We ran HSE06 hybrid DFT on chalcopyrite As₂CdSi and found that its ΔHf is -0.19 eV atom⁻¹. As measured, it has a formation enthalpy of -74.5 kJ/mol.

We ran r²SCAN+U on NiCoIr2O6 (Pmn21) and found that its volume is 10.2 Å^3/atom.

We ran r2SCAN meta-GGA on Cr₂MnO₄ (Fd3̄m, #227) and found that its max. atomic moment is 3.93 Bohr magnetons, its magnetization is 0.31 T and its ferromagnetic stabilization energy relative to the lowest competing magnetic order is -46 meV per magnetic atom. In experiments on it, the saturation moment per atom is 0.171 μB (spinel, net moment below Curie temperature, conical spiral structure).

When O₅Sr₂Te (I4/mcm, #140) is calculated with r2SCAN meta-GGA, the density is 5.00 g/cm^3, the signed distance to the hull of all other phases (positive above) is 117 meV atom⁻¹ and the cohesion energy is 4.73 eV atom⁻¹.

When CMn₃Re (Pm3̄m, #221) is calculated with r2SCAN meta-GGA, the total magnetic moment per atom is 0.00 μB/atom.

When B₂CrTi (Pmc2₁, #26) is calculated with r2SCAN meta-GGA, the shear modulus μ is 224 GPa and the Young's modulus is 522 GPa.

We ran r²SCAN+rVV10 on HgO₃Zn₂ (P2₁, #4) and found that its volume is 12.9 Å^3/atom.

When B₁₆Ba₃O₈ (C2, #5) is calculated with HSE06 hybrid DFT, the K_HSE06 is 149 GPa, the G_HSE06 is 114 GPa and the Young's modulus E from the HSE06 hybrid functional is 273 GPa.

When LuRu2 (P63/mmc) is calculated with r2SCAN meta-GGA, the computed band gap is 0.00 eV. When it is measured, the band gap is 0 eV (C14, a metal, no gap).

We ran r²SCAN+U+rVV10 on CrO₁₁Si₄ (Pmc2₁, #26) and found that its density is 2.25 g/cm^3 and its signed distance to the hull of all other phases (positive above) is 79 meV atom⁻¹.

We ran r2SCAN meta-GGA on Sr7Tc9O27 (P-31m) and found that its ΔHf is -2.25 eV atom⁻¹.

We ran HSE06 hybrid DFT on FNO₂Zn₄ (Cmcm, #63) and found that its computed Eg^dir is 2.28 eV.

When MoO₄Ta (P1̄, #2) is calculated with r2SCAN meta-GGA, the max. atomic moment is 1.13 Bohr magnetons, the magnetization is 0.00 T and the ferromagnetic stabilization energy relative to the lowest competing magnetic order is -127.1 meV per magnetic atom.

We ran DFT (PBEsol) on the (112̄3) facet of Mn₇Nb₄Zr₂ (R3̄m, #166) (no spin) and found that its surface energy is 2.96 J/m2.

When B₄CoFe₃Y₄ (P4̄2m, #111) is calculated with r2SCAN meta-GGA, the density is 5.46 g/cm^3, the signed distance to the hull of all other phases (positive above) is 46 meV atom⁻¹, the cohesion energy is 5.32 eV atom⁻¹ and the DOS(EF) is 0.56 per eV per atom.

When CmPS₃ (I4̄2m, #121) is calculated with r²SCAN+rVV10, the max. atomic moment is 6.65 Bohr magnetons, the magnetization is 0.00 T and the ferromagnetic stabilization energy relative to the lowest competing magnetic order is -6 meV per magnetic atom.

When TeZn is calculated with r²SCAN+rVV10, the volume is 28.1 Å^3/atom. In experiments on it, the volume is 28.08 Å³/atom (diffraction).

We ran r²SCAN+rVV10 on BCo₂PSe₆ (P2₁/m, #11) and found that its computed band gap is 0.91 eV.

We ran r²SCAN+rVV10 on CoMoN₃Sr (P2₁, #4) and found that its max. atomic moment is 1.55 Bohr magnetons, its magnetization is 0.00 T and its ferromagnetic stabilization energy relative to the lowest competing magnetic order is -32 meV per magnetic atom.

When In₂S₅Si (C2/m, #12) (no spin) is calculated with r²SCAN+rVV10, the volume is 22.4 Å^3/atom.

We ran r²SCAN+rVV10 on SeZn (P4/nmm, #129) (no spin) and found that its density is 5.38 g/cm^3 and its cohesion energy is 2.83 eV atom⁻¹. Experiment gives SeZn (F-43m) a density of 5.3 g/cm³ (polycrystal, hot-pressed). Experiment gives SeZn (zincblende, F-43m) a cohesive energy of 2.7 eV per atom.

When As₂BaNi₂ (C2/m, #12) (no spin) is calculated with r2SCAN meta-GGA, the ΔHf is -0.75 eV atom⁻¹.

When GeMo₂N₄ (Pnma, #62) is calculated with r2SCAN meta-GGA, the ΔHf is -0.41 eV atom⁻¹.

We ran r2SCAN meta-GGA on B₄Ru₃ (P6₃/mmc, #194) and found that its shear modulus μ is 115 GPa and its Young's modulus is 306 GPa.

When InSn₂Te (P3̄m1, #164) is calculated with r²SCAN+rVV10, the ΔHf is -0.20 eV atom⁻¹.

When ScAlP (Cmcm) is calculated with r²SCAN+rVV10, the total magnetic moment per atom is 0.00 μB/atom.

We ran r2SCAN meta-GGA on MgMnNi4 (F-43m) and found that its shear modulus μ is 77 GPa and its Young's modulus is 198 GPa.

When Mn3ReO8 (P-3m1) is calculated with r2SCAN meta-GGA, the density is 6.41 g/cm^3.

When La₅N₆Ni₂Sr (P4/nmm, #129) is calculated with r2SCAN meta-GGA (remark: the magnetic order is undecided), the total magnetic moment per atom is 0.09 μB/atom.

We ran DFT (PBEsol) on GaMn₆Nb₄Zn (P3̄m1, #164) (remark: the magnetic order is undecided) and found that its total magnetic moment per atom is 0.15 μB/atom.

We ran r²SCAN+U on Mn2O3 (C2/c) and found that its ΔHf is -1.96 eV atom⁻¹. When Mn2O3 (cubic, Ia-3) is measured, the formation enthalpy is -959 kJ/mol.

When the (100) facet of HNi₂Pd₆ (Fm3̄m, #225) is calculated with r2SCAN meta-GGA, the surface energy is 1.64 J/m2.